Within PBEsol, trigonal FeCo9Ni2 (P3m1) is found to have a magnetic moment per atom of 1.52 μB/atom.
Within HSE06, Ce2MoO6 (I-42m) is found to have a magnetic moment per atom of 0.22 μB/atom.
orthorhombic PdCo2PtGe2 (Amm2) (at 1.5 GPa) was studied in HSE06, where its magnetic moment per atom equals 0.00 μB/atom.
Within HSE06, orthorhombic ScFeC2 (Amm2) (+1.6% biaxial strain in the (001) plane) is found to have a magnetic moment per atom of 0.46 μB/atom.
Y3Co7Ni2 (R-3m) was studied in BEEF-vdW, where its magnetic moment per atom equals 0.64 μB/atom.
tetragonal Mn4CoAl5 (P4/mmm) (-0.5% biaxial strain in the (001) plane) was studied in r2SCAN, where its magnetic moment per atom equals 1.05 μB/atom.
Measurements on FePt (P4/mmm) at ambient pressure find a net moment of 1.7 μB/atom. fct iron platinum (at 4 GPa) was studied in HSE06, where its magnetic moment per atom equals 1.80 μB/atom.
hexagonal ReFeGe (P63/mmc) (on the lattice of MnFeGe) was studied in WC, where its magnetic moment per atom equals 0.66 μB/atom.
Within HSE06, tetragonal KNaMnH6 (P4/nmm) is found to have a magnetic moment per atom of 0.33 μB/atom.
Within LAK, tetragonal copper nitroprusside (FeCuC5N6O) is found to have a magnetic moment per atom of 0.07 μB/atom.
Within PBEsol, rhombohedral Mg2RuFeO6 (R3) (R3 order with 100% unlike pairs) (remark: doubtful) is found to have a magnetic moment per atom of 0.20 μB/atom.
trigonal Rh4NiCu5 (P3m1) (on the lattice of Co4NiCu5) was studied in HSE06, where its magnetic moment per atom equals 0.15 μB/atom.
BaVAs2O8 (C2/m) (at 15 GPa) was studied in AM05, where its magnetic moment per atom equals 0.08 μB/atom.
orthorhombic Cs2FeSe2 (Ibam) was studied in r2SCAN+rVV10, where its magnetic moment per atom equals 0.80 μB/atom.
tetragonal GdBi2O4Cl (P4/mmm) (-2% biaxial strain in the (001) plane) was studied in AM05+U, where its magnetic moment per atom equals 0.88 μB/atom.
Within PBEsol, orthorhombic Ti5MoFe6 (Immm) (+2.4% uniaxial strain along [100]) is found to have a magnetic moment per atom of 0.12 μB/atom.
Experiment gives Fe0.5Ni0.5 (alloy, Fm-3m) a saturation moment per atom of 1.65 μB (magnetisation). tetragonal NiFe (P4/nmm) was studied in PBEsol, where its magnetic moment per atom equals 1.46 μB/atom.
orthorhombic KU2Se6 (Immm) was studied in HISS (remark: doubtful: the k-mesh, or the interpolation on it, may be too coarse), where its magnetic moment per atom equals 0.38 μB/atom.
tetragonal PrNiSi (P4/nmm) was studied in PBEsol+SOC, where its magnetic moment per atom equals 0.78 μB/atom.
Within mBEEF, Fe5Ir4 (I4/mmm) (remark: not the ground state) is found to have a magnetic moment per atom of 1.51 μB/atom.
tetragonal IrPtNiGa (P4/nmm) was studied in PBEsol+SOC, where its magnetic moment per atom equals 0.18 μB/atom.
Within r2SCAN+D3(BJ), hexagonal MoClI3 (P63mc) is found to have a magnetic moment per atom of 0.40 μB/atom.
hexagonal TiPt2CoGe2 (P-6m2) was studied in MS1, where its magnetic moment per atom equals 0.34 μB/atom.
Within PBEsol+U, hexagonal CmCl3 (P63/m) is found to have a magnetic moment per atom of 1.75 μB/atom.